First-principles data

| compound | space group | system | measured | method | remark | result |
|---|---|---|---|---|---|---|
| CdO | Fm-3m | - | Debye temperature 450 K | r2SCAN meta-GGA | - | longitudinal speed of sound in a polycrystal 5.237 km/s; transverse speed of sound in a polycrystal 2.582 km/s; elastic Debye temperature 365.3 K |
| Hf7ZrAl4 | Cm | - | - | AM05 | doubtful: it includes the strain energy of another functional's geometry | formation energy -0.20 eV per atom |
| 4H-Ag | P63/mmc | -2.4% uniaxial strain along [11-20] | unstrained Ag (P63/mmc): volume 18.04 Å³/atom (diffraction) | HSE06 hybrid DFT | - | volume 17.6 Å³ per atom |
| C3 Si2 Zr1 | Imm2, no. 44 | under biaxial strain of -3.6% in the (100) plane, other dimensions fixed | - | GGA-PBEsol | - | energy relative to the unstrained cell 51.65 meV/atom; mean in-plane stress, positive in tension -20.36 GPa |
| CdZn2Te3 | P3m1 | - | - | GGA-PBEsol | - | volume 29.9 Å³ per atom |
| Mo4 Pd1 | Fmmm, no. 69 | - | - | GGA-PBEsol | - | formation energy 0.02 eV per atom |
| NbZr3C4 | Pmmm | - | - | HSE06 hybrid DFT | doubtful: it includes the strain energy of another functional's geometry | formation energy -0.94 eV per atom |
| Ba1 O3 Pd1 | C2/m, no. 12 | - | - | MACE-MPA-0 (machine-learned potential) | - | elastic Debye temperature 272.4 K |
| chalcopyrite zinc silicon diphosphide | - | -2% uniaxial strain parallel to [110] | - | r2SCAN meta-GGA | - | energy relative to the unstrained cell 3.678 meV/atom; uniaxial stress, positive in tension -3.147 GPa |
| Ta1 Zr2 | I4/mmm, no. 139 | - | - | GGA-PBEsol | - | volume 20.7 Å³ per atom |
| barium sulphate | I4₁/amd, no. 141 | - | BaSO4 (Pnma): highest zone-centre phonon 1167 cm⁻¹ (Raman) | r2SCAN meta-GGA | without LO-TO splitting | highest zone-center phonon 1086 cm⁻¹ |
| Ca1 Cu1 Ga1 Sr1 | Amm2, no. 38 | in the SrCaPdGa lattice | - | DFT-LDA | - | density of states within about 0.2 eV of the Fermi level 0.792 states/eV per atom; mean Fermi velocity 3.795 10⁵ m/s |
| Al3 Ge1 | Pm3̄m, no. 221 | - | - | r2SCAN meta-GGA | doubtful | electron-phonon coupling constant λ 1.016; electrons' mean free path at 300 K 8.588 nm |
| Cl6 Cu3 K1 Rb2 | C2/m, no. 12 | - | - | r2SCAN meta-GGA | - | density 2.200 g/cm³; mean distance to the nearest neighbour 2.378 Å; lattice constant a 8.642 Å; lattice constant b 14.98 Å; lattice constant c 7.714 Å; β of the conventional cell 112.0 ° |
| calcium ferrate(IV) | Pm3̄m, no. 221 | in the BaFeO₃ lattice | - | GGA-PBEsol | - | magnetic moment 0.71 μB per atom |
| Cr1 Cu1 Ni1 S4 | I222, no. 23 | - | - | r2SCAN+rVV10 | - | mean distance from Ni to its 4 nearest neighbours 2.173 Å |